crystal, space group, system, measured, functional, result
GaLaLi2S4, "I-42m, tetragonal", -, -, HSE06, theoretical least direct gap 3.24 eV; density 3.66 g/cm³; energy above competing phases 30 meV/atom
spinel O4Rh2Zn, -, temperature: 300, -, r2SCAN, lattice thermal conductivity in its best direction at 300 K by the Boltzmann equation in r2SCAN 52.51 W/(m K); mean lattice thermal conductivity with one isotope of each element at 300 K by the Boltzmann equation in r2SCAN 54.71 W/(m K); share of the heat-carrying phonons' scattering that is by four-phonon collisions at 300 K by the Boltzmann equation in r2SCAN 6.0 %; free path beyond which half of the heat is carried at 300 K by the Boltzmann equation in r2SCAN 181.6 nm; lattice thermal conductivity along a at 300 K by the Boltzmann equation in r2SCAN 52.51 W/(m K); lattice thermal conductivity along b at 300 K by the Boltzmann equation in r2SCAN 52.51 W/(m K)
Li5Sb4Si, "P4/m, tetragonal", (211) surface plane, -, r2SCAN, surface energy 0.32 J/m2
Al2BeO4, "Pnma, orthorhombic", temperature: 300, "thermal conductivity 23 W/(m K) (single crystal, undoped)", "Boltzmann equation in PET-MAD, on a structure that the potential relaxed and DFT didn't", share of the lattice thermal conductivity that is tunnelling between modes at 300 K by the Boltzmann equation in a learned potential 2.70 %; share of the heat-carrying phonons' scattering that is by four-phonon collisions at 300 K by the Boltzmann equation in a learned potential 3.3 %; free path beyond which half of the heat is carried at 300 K by the Boltzmann equation in a learned potential 43.5 nm; lattice thermal conductivity along a at 300 K by the Boltzmann equation in a learned potential 18.73 W/(m K); lattice thermal conductivity along b at 300 K by the Boltzmann equation in a learned potential 28.65 W/(m K); lattice thermal conductivity along c at 300 K by the Boltzmann equation in a learned potential 30.97 W/(m K)
Li3S8Sn3, "R-3m, rhombohedral", -, -, r2SCAN+rVV10, "spin polarisation of the current, negative for the minority spin -99 %; root-mean-square Fermi velocity 1.87 10⁵ m/s; lowest plasma frequency of any direction 0.77 eV; resistivity times mean free path 94.6 10⁻¹⁶ Ω m²; resistivity times mean free path, along the best axis 56.5 10⁻¹⁶ Ω m²; resistivity times mean free path, along the worst axis 142.7 10⁻¹⁶ Ω m²"
Ga5P3Se3, "Pc, monoclinic", -, -, HSE06, theoretical least direct gap 2.05 eV
In2O7Si2, "C2/m, monoclinic", -, "volume 11.89 Å³/atom (300 K, diffraction)", HSE06, volume 12.0 Å³/atom
CN2Ti4, "Cmmm, orthorhombic", -, -, r2SCAN, formation energy -1.52 eV/atom
AlPt2Sr, "R-3m, rhombohedral", (10-17) surface plane, -, PBEsol, surface energy 1.07 J/m2
Ni2Pd5, "I4/mmm, tetragonal", -, -, r2SCAN, net magnetic moment 0.46 μB/atom
Ag2BeTe2, "Fdd2, orthorhombic", -, -, r2SCAN+rVV10, formation energy -0.15 eV/atom
Cu3Ga3Hg2Si4Te16, "P-4, tetragonal", -, -, HSE06, theoretical least direct gap 1.50 eV; density 5.64 g/cm³; energy above competing phases 29 meV/atom